Simulation summary

Task: estimate the rev-vdW-DF2 result for BaCrO4 (space group Pnma).
Answer: elastic stiffness coefficient c33 105 GPa, elastic stiffness coefficient c44 1.3 GPa and elastic stiffness coefficient c66 17.4 GPa

Experiment gives YMg (Pm-3m) a formation enthalpy of -25.3 kJ/mol (by calorimetry).
Q: What does r²SCAN give for B2 YMg?
A: The formation energy is -0.1 eV/atom.

As measured, CuCl (F-43m) has a = 5.406 Å (γ, cubic, 298 K).
Q: What does revPBE give for zinc-blende CuCl (space group F-43m)?
A: The lattice parameter along the a axis is 5.508 Å.

Q: What does revPBE give for tetragonal Na3PS4?
A: The formation energy is -0.9 eV/atom.